yttrium cobalt boride (YCo₃B₂) (space group P6/mmm, #191)
functional: r2SCAN meta-GGA
total magnetic moment per atom: 0.00 μB/atom

calcium copper oxide (CaCuO₂) (space group I4₁/amd, #141)
functional: r2SCAN+U
average volume per atom: 12.1 Å3/atom

CoFe2O4 (space group Imma)
functional: r2SCAN+U
compression modulus: 193 GPa
experimental value: CoFe2O4 (Fd-3m): bulk modulus 185.7 GPa (single crystal, from measured single-crystal elastic constants)

sodium cobalt oxide (space group Pna2₁, #33)
functional: HSE06 hybrid DFT
maximum magnetic moment on an individual atom: 2.85 Bohr magnetons
saturation magnetic polarisation Js: 0.00 T
energy by which FM order is favored over the best competing order: -174 meV per magnetic atom

copper cobalt scandium oxide (Cu₂CoScO₅) (space group Pna2₁, #33)
functional: r2SCAN+U
total magnetic moment per atom: 0.22 μB/atom

calcium tin telluride (CaSn₃Te₄) (space group Pm3̄m, #221)
functional: r2SCAN+rVV10
formation energy: -0.69 eV per atom

lanthanum thorium chromium silicide (LaTh₃Cr₈Si₈) (space group P4/mmm, #123), (114) facet
functional: DFT (PBEsol)
surface formation energy: 1.87 J/m^2

calcium yttrium phosphide (Ca₂YP) (space group P4/nmm, #129)
functional: r2SCAN meta-GGA
mass density: 2.50 g/cm3
energy above the lowest-energy combination of other phases: 4 meV per atom
cohesive energy: 3.85 eV per atom
density of states at the Fermi level: 0.63 per eV per atom